Computed values

Q: What does r²SCAN+rVV10 give for A15 V3Ge?
A: The equilibrium crystal shape (ECS) elongation is 1, the Wulff shape flatness is 1, the area-weighted mean surface energy from the Wulff construction is 2.558 J m-2, the 5 nm particle formation energy is -0.145 eV/atom and the sphericity of the Wulff shape is 0.98.

Q: What does r2SCAN meta-GGA give for Y4BeS2 in #63 (remark: the magnetic order is undecided)?
A: The net magnetization is 0.10 μB/atom.

Task: estimate the r2SCAN meta-GGA result for Dy5Hg2Bi in #140.
Answer: theoretical density 10.62 g cm⁻³, formation energy with respect to competing phases 13 meV per atom and density of states at the Fermi level 0.54 per eV per atom

Q: What does r²SCAN+rVV10 give for MgHfBr6 in #148?
A: The theoretical density is 5.06 g cm⁻³, the formation energy with respect to competing phases is 62 meV per atom and the E_coh is 3.75 eV/atom.

Q: What does r2SCAN meta-GGA give for Ni4GaGe in #26?
A: The atomic volume is 11.4 Å3/atom.

Task: estimate the r2SCAN meta-GGA result for KAu2Cd3 in #12.
Answer: atomic volume 26.2 Å3/atom

Q: What does evGW0 from r²SCAN give for Ba3In2O5Cl2 in #139?
A: The minimum direct band gap (evGW0) is 4.50 eV.

Task: estimate the r2SCAN meta-GGA result for a (20-25)-oriented surface of Nb6Zn7 in #166.
Answer: specific surface energy 2.19 J m-2

Task: estimate the r2SCAN meta-GGA result for AlGeO3 in #162.
Answer: theoretical density 4.20 g cm⁻³, formation energy with respect to competing phases 18 meV per atom and E_coh 5.64 eV/atom

Q: What does r²SCAN+rVV10 give for Cu2CdSiSe3S in Cm?
A: The E_form is -0.50 eV/atom.

Q: What does HSE06 hybrid DFT give for BaCu2Se2 in #139?
A: The calculated minimum vertical gap between the valence and conduction bands is 1.22 eV and the calculated fundamental gap including spin–orbit effects is 1.16 eV.
Experiment gives BaCu2Se2 (Pnma) a band gap of 1.63 eV (diffuse reflectance).

Q: What does r²SCANh give for Zn8Ge4Si4P15N in #1?
A: The calculated Eg is 1.83 eV.

Q: What does r²SCAN+D4 give for PrRhI in #129?
A: The shear modulus is 14 GPa and the Young's modulus E is 36 GPa.

Q: What does r²SCAN+rVV10 give for Rh9Te16 in #10?
A: The atomic volume is 23.5 Å3/atom.

Task: estimate the r2SCAN meta-GGA result for Zr2CBr2 in P-3m1.
Answer: theoretical density 5.65 g cm⁻³, E_coh 5.78 eV/atom and density of states at the Fermi level 0.219 per eV per atom

Q: What does HSEsol give for CsLaZnTe3 in #63?
A: The calculated Eg is 2.21 eV.
Measurements on it find a band gap of 2.12 eV (orthorhombic, approximate).

Task: estimate the HSE06 hybrid DFT result for the neutral O vacancy (Vac_{O}) in t-lanthanum vanadate (O-rich growth conditions).
Answer: formation energy E_f 5.14 eV

Q: What does r²SCAN+rVV10 give for Ca2CdTe3 in Cc?
A: The atomic volume is 40.5 Å3/atom.

Q: What does DFT (PBEsol) give for a (201)-oriented surface of Co2NiGe2 in #51 (ISPIN = 1)?
A: The E_vac − EF is 4.56 eV.

Q: What does r2SCAN meta-GGA give for Mg4TeSe3 in #160?
A: The incompressibility is 46 GPa.

Task: estimate the r2SCAN meta-GGA result for a (010)-oriented surface of W2Si in #70.
Answer: specific surface energy 2.75 J m-2

Task: estimate the HSE06 hybrid DFT result for B1 calcium polonide.
Answer: calculated Eg 2.08 eV

Q: What does r2SCAN meta-GGA give for GdNiAl4 in #63?
A: The equilibrium crystal shape (ECS) elongation is 1.01, the Wulff shape flatness is 1.003, the proportion of the equilibrium particle surface occupied by the dominant facet type is 36 %, the area-weighted mean surface energy from the Wulff construction is 1.50 J m-2, the 5 nm particle formation energy is -0.368 eV/atom and the sphericity of the Wulff shape is 0.96.

Q: What does r²SCAN+rVV10 give for Bi24CrSb7Te48 in #8?
A: The theoretical density is 7.04 g cm⁻³, the formation energy with respect to competing phases is 56 meV per atom and the E_coh is 2.75 eV/atom.

Q: What does r2SCAN meta-GGA give for Fe3GaSn2 in #191?
A: The atomic volume is 17.1 Å3/atom.

Q: What does a calculation of effective masses (r²SCAN on HSE06's structure, without spin-orbit coupling) give for BaCu2SiS4 in #152?
A: The absolute CBM offset between spin channels is 0.00 eV, the energy separation to the next conduction band at the CBM is 0.18 eV, the minimum splitting between the top two valence bands near the VBM is 0.00 eV, the effective hole mass mh* along the direction of smallest mass is 1.53 m0, the largest principal effective mass of holes is 7.34 m0 and the magnitude of the exchange splitting of the valence band edge is 0.00 eV.

Q: What does r2SCAN meta-GGA give for BeAl2SiN4 in #121?
A: The theoretical density is 3.25 g cm⁻³, the formation energy with respect to competing phases is 49 meV per atom and the E_coh is 5.82 eV/atom.

Task: estimate the r2SCAN meta-GGA result for a (0001)-oriented surface of geikielite (magnesium titanate) in #148.
Answer: specific surface energy 1.21 J m-2

Q: What does r²SCAN, of the electrons alone, at long wavelengths give for Y2ZrO5 in #62?
A: The RI is 2.162 and the linear birefringence is 0.059.

Task: estimate the r2SCAN meta-GGA result for a (10-11)-oriented surface of Na9ScMo6O24 in #148.
Answer: specific surface energy 0.45 J m-2

Task: estimate the r2SCAN meta-GGA result for PdCrO2 delafossite.
Answer: E_form -1.69 eV/atom

Q: What does r2SCAN meta-GGA give for a dilute Ni dopant in Nb2N3 in #62?
A: The solution energy of Ni is 1.83 eV, the solution energy of Ni at the solubility limit is 1.83 eV and the Ni impurity relaxation volume Ω_rel is -0.9 Å^3.